CHGNet 0.3.0 (machine-learned potential) predicts that Co3NiSi4 (space group R3) has a volume of 11 Å³/atom.
DFT-LDA predicts that Nb₂Ti₃N₅ (space group I4/mmm) has a volume of 10 Å³/atom.
SCAN predicts that Li2PbO2 (space group C2/c) has a volume of 14 Å³/atom.
PET-OMat-S (machine-learned potential) predicts that Sr2HfSnO6 (space group I4/m) (at 6 GPa) has a volume of 13 Å³/atom.
DFT (PBE) predicts that Mn2CoSn (space group F-43m) has a volume of 14 Å³/atom.
When unstrained Si3N4 (P31c) is measured, the volume is 10.49 Å³/atom (diffraction). GFN1-xTB (tight binding) gives alpha-Si3N4 (space group P31c) (-1% biaxial strain in the (11-20) plane) a volume of 11 Å³/atom.
DFT (r2SCAN) gives Sr₃ZrHfTiO₉ (space group Amm2) (+0.75% biaxial strain parallel to (100)) a volume of 14 Å³/atom.
DFT (r2SCAN) predicts that Hg₂O (space group Pn-3m) has a volume of 23 Å³/atom.